Formula; Space group; System; Theory; Remark; Result; expt.
L12 Pt3Mn; Pm-3m; -; MACE-MPA-0 (machine-learned potential); -; volume 15 Å³ per atom; volume 14.80 Å³/atom (diffraction)
CsRb3PbCl6; R-3c; -; DFT (PBE); -; mean electron effective mass 1.34 electron masses; -
SiSn; Imm2; -; hybrid DFT (HSE06); -; calculated smallest direct gap 0.682 eV; -
BiSb3SeTe5(010) surface; Cm; 6.4-Å-thick slab; DFT (r2SCAN); doubtful: it includes the strain energy of another functional's geometry; surface energy 0.3 J/m²; -
BaHg(110) surface; Pm-3m; 17.3-Å-thick slab; DFT (PBEsol); -; density of states within about 0.2 eV of the Fermi level 0.823 states/eV per atom; -
NaMgBO3; C2/c; Si substituting for B, 1 in 6; HSE06@PBE; -; "calculated gap between filled and empty levels 2.285 eV; net spin moment of the cell 1 μB; largest spin moment on one atom 0.238 μB"; -
Ni2GeSi; P21; (100) surface, 9.3 Å film; DFT (PBEsol); -; density of states within about 0.2 eV of the Fermi level 0.406 states/eV per atom; -
ZrCuInBi(100) surface; P4/nmm; 6.3-Å-thick slab; DFT (PBE); -; work function 4.0 eV; -
MoSSe; -; substitutional chlorine on the sulfur site in a sheet, +1% in-plane biaxial strain, 1 in 12 substituted; DFT (r2SCAN); doubtful; work function 3.8 eV; -
MnP-type IrSi(001) surface; Pnma; 9.4-Å-thick slab; DFT (PBEsol); -; work function 4.8 eV; IrSi (Pnma): work function 5.08 eV (photoemission in UHV)
Hf2ZrN2; R-3m; substitutional titanium on the zirconium site, 14.3% Ti doping; DFT (PBE); -; "lattice constant a 3.230 Å; lattice constant c 23.31 Å; mean distance from the doped site to its 6 nearest neighbours 2.250 Å; change in volume per atom -0.968 %"; -
AuAl; P21/m; (010) surface, 7.0 Å film; DFT (PBE); -; density of states within about 0.4 eV of the Fermi level 0.333 states/eV per atom; -